Computed values

r2SCAN+rVV10 run on MgCd2Te3 (space group Cc) finished: largest acousto-optic figure of merit for longitudinal sound = 8.80 10⁻¹⁵ s³/kg, largest Brillouin figure n⁷p²/ρv = 25.0 10⁻⁹ m² s/kg, change of the mean refractive index with pressure = -2.54 10⁻³ per GPa, largest stress-optic coefficient = 46.18 per TPa
r²SCAN run on Er2CuGe4O12 (space group P-1) finished: energy of formation = -2.31 eV per atom
r2SCAN+D4 run on Sb2Cl7F3 (space group C2) finished: net moment = 0.00 μB per atom
r²SCAN run on SmPd2Ge(110) surface (space group Pnma) finished: work function = 3.93 eV
the Bethe-Salpeter equation for an X-ray absorption spectrum (on r2SCAN's bands) run on TlPbCuAs2S5 (space group P-1), element: S, site: S2 (remark: at one of S's 5 sites) finished: cross-section at the first peak of the S K edge by the Bethe-Salpeter equation = 0.28 Mb
Eliashberg theory (on r2SCAN's linear response, with PBEsol's spin-orbit correction) run on CaPtAl6 (space group P4/mmm) finished: Sommerfeld coefficient γ in r2SCAN, with any correction for spin-orbit coupling = 7.96 mJ/(mol K²), superconducting temperature by anisotropic Eliashberg theory in r2SCAN, with any correction for spin-orbit coupling = 0.0 K, electron-phonon coupling λ = 0.34, superconducting temperature by isotropic Eliashberg theory = 0.0 K, product of λ and the phonons' mean square energy in r2SCAN, with any correction for spin-orbit coupling = 258 meV², logarithmic mean energy of the phonons that couple in r2SCAN, with any correction for spin-orbit coupling = 20.0 meV
r²SCAN run on Zn2SiO4 (space group R-3) finished: volume = 12.4 Å³ per atom [observed: volume 12.46 Å³/atom (diffraction)]
Boltzmann equation in r2SCAN run on ordered Mg0.4Cd0.2Zn0.4Te (space group I-4m2) finished: share of the lattice thermal conductivity that is tunnelling between modes at 300 K by the Boltzmann equation in r2SCAN = 1.44 %, ratio of the best direction's lattice thermal conductivity to the worst's at 300 K by the Boltzmann equation in r2SCAN = 1.74, lattice thermal conductivity in its worst direction at 300 K by the Boltzmann equation in r2SCAN = 4.11 W/(m K), mean width of the phonons, as a share of their frequency, at 300 K by the Boltzmann equation in r2SCAN = 1.19 %, mean lattice thermal conductivity in r2SCAN at 300 K = 6.1 W/(m K)
r²SCAN run on Ga3SiCN3 (space group Pm) finished: static permittivity = 10.1
r²SCAN run on BaPdSn3 (space group I4mm) finished: bulk modulus = 61 GPa
HSE06 run on BaZnGeSe4 (space group Ama2) finished: least vertical distance from the electrons' band to the next, near its edge, in HSE06, up to 5 eV = 0.80 eV
isotropic Eliashberg theory in PBEsol run on NbNi5Cu2 (space group I4/mmm) finished: superconducting temperature by isotropic Eliashberg theory = 0.0 K